Computed values

PBE+D3(BJ) predicts that 2H-SnS₂ in P3̄m1, #164 (uniaxial [11̄00] strain of -2.4%) has an energy relative to the unstrained cell of 4.785 meV/atom and a uniaxial stress, positive in tension of -2.845 GPa.

SevenNet-0 (machine-learned potential) gives Hf₂Au₃Al₃ in Amm2, #38 an energy of formation of -0.50 eV/atom.

GGA-PBE gives PbSnTe₂ in P4/mmm, #123 a bulk modulus of 40 GPa.

GGA-PBEsol predicts that ZnBi in Pbca has a longest distance from Bi to its first shell of neighbours of 3.013 Å.

GGA-PBEsol predicts that LiNa₂CuTe₂ in P6̄m2, #187 has a lowest optical phonon at the zone centre (negative if imaginary) of 48.66 cm⁻¹.

MACE-MPA-0 (machine-learned potential) predicts that ordered Sn₀.₇₅Ge₀.₂₅O₂ in P2/m, #10 has an energy of formation of -1.78 eV/atom.

GGA-PBEsol gives Ni₄PtGe in P6̄m2, #187 an energy of formation of -0.13 eV/atom.

Stillinger-Weber (force field) predicts that ordered ZnS₀.₆₂₅Se₀.₃₇₅ in P3m1, #156 (uniaxial [11̄00] strain of -1%) has a volume of 20.9 Å³/atom.

GGA-PBEsol predicts that ordered MgS₀.₅Se₀.₅ in P3m1, #156 has a volume of 24.3 Å³/atom.

LDA+SOC gives Zr2SiGe in Pmmm a density of states within about 0.2 eV of the Fermi level of 0.433 states/eV per atom.

GFN1-xTB (tight binding) gives Si3Sn in P-4m2 a lowest optical phonon at the zone centre (negative if imaginary) of 73.47 cm⁻¹.

GGA-PBEsol predicts that NiHI in P63/mmc (remark: doubtful) has a density of states within about 0.2 eV of the Fermi level of 0.466 states/eV per atom.

LAK predicts that diamond (C) has a calculated smallest direct gap of 6.064 eV. Experimentally, it has a smallest direct gap of 7.3 eV (ultraviolet reflectance with Kramers-Kronig analysis).

GGA-PBE predicts that ordered ZnSe₀.₅Te₀.₅ in Amm2, #38 has a density of 5.942 g/cm³, a mean distance to the nearest neighbour of 2.566 Å, a lattice constant a of 5.234 Å, a lattice constant b of 5.483 Å, a lattice constant c of 6.570 Å and a mean distance from the Zn site to its 5 nearest neighbours of 2.735 Å.

RPBE gives ScTaO4 in P-4m2 a hole mass (harmonic mean over directions) of 1.450 m_e.

DFT-LDA predicts that SnF2 in Fm-3m (on the lattice of PbF2) has a calculated smallest direct gap of 3.332 eV.

MACE-MPA-0 (machine-learned potential) predicts that ordered Ta₀.₅Nb₀.₅MoCo₄ in P3m1, #156 (+2% [11̄00] uniaxial strain, lateral dimensions fixed) has an energy relative to the unstrained cell of 5.218 meV/atom and a uniaxial stress, positive in tension of 6.577 GPa.

PBE+D3(BJ) predicts that 1T-NbTe₂ in P3̄m1, #164 ((0001) biaxial strain, ε = +1.5%) (remark: without LO-TO splitting) has a top optical phonon of 254 cm-1. In the lab, unstrained NbTe2 (monoclinic distorted 1T, C2/m) shows a highest zone-centre phonon of 254.1 cm⁻¹ (Raman spectroscopy).

GGA-PBEsol gives ordered W₀.₃₇₅Mo₀.₆₂₅N in P6̄m2, #187 (uniaxial [0001] strain of +0.75%) a density of states within about 0.4 eV of the Fermi level of 0.390 states/eV per atom, an energy relative to the unstrained cell of 1.188 meV/atom and a uniaxial stress, positive in tension of 5.211 GPa.

GGA-PBEsol gives ordered Hg₀.₅Zn₀.₅Se₀.₅Te₀.₅ in R3m, #160 an energy of formation of -0.26 eV/atom.

PET-OMAD-S (machine-learned potential) predicts that HfSnO₄ in Cmmm, #65 (uniaxial [100] strain of -2.4%) has a volume of 12.1 Å³/atom.

r²SCAN predicts that IrCo₃GeSi₃ in R3, #146 has a volume of 11.7 Å³/atom.

PET-OMat-S (machine-learned potential) predicts that Cd2Na in P63/mmc (at 6 GPa) has a volume of 20.9 Å³/atom.

GGA-PBEsol predicts that AgMgAuSn in F-43m has a lattice constant a of 6.718 Å, a density of 9.811 g/cm³, a mean distance to the nearest neighbour of 2.909 Å, a shortest distance from Sn to its first shell of neighbours of 2.909 Å and a longest distance from Sn to its first shell of neighbours of 2.909 Å.

PET-MAD-S 1.6 (machine-learned potential) predicts that ordered PbGe₀.₅Sn₀.₅ in P3m1, #156 has a bulk modulus of 40 GPa.

AM05 predicts that Ta₂NbC₃ in I4/mmm, #139 has a density of states within about 0.2 eV of the Fermi level of 0.277 states/eV per atom.

SCAN gives Hf₃NbO₈ in P4̄m2, #115 (remark: doubtful) a density of states within about 0.4 eV of the Fermi level of 0.259 states/eV per atom.

MACE-MPA-0 (machine-learned potential) predicts that ordered Si₀.₂₅Ge₀.₇₅C in P4̄3m, #215 ((111) biaxial strain, ε = -3%) has an energy relative to the unstrained cell of 28.65 meV/atom and a mean in-plane stress, positive in tension of -13.53 GPa.

PBE+U predicts that VO in R3̄m, #166 has a net moment of 0.00 μB/atom.

SCAN predicts that ordered MgS₀.₇₅Te₀.₂₅ in Pm, #6 (+2.25% [010] uniaxial strain, lateral dimensions fixed) has a hole mass (harmonic mean over directions) of 0.735 m_e.

GGA-PBEsol gives NaKTaNbO6 in R3 a volume of 14.0 Å³/atom.

WC predicts that ordered Zr₀.₅Ti₀.₅O₂ in P4̄m2, #115 has a calculated smallest direct gap of 2.410 eV. As measured, Zr0.5Ti0.5O2 (alloy, Pbcn) has a band gap of 3.65 eV (diffuse reflectance at room temperature).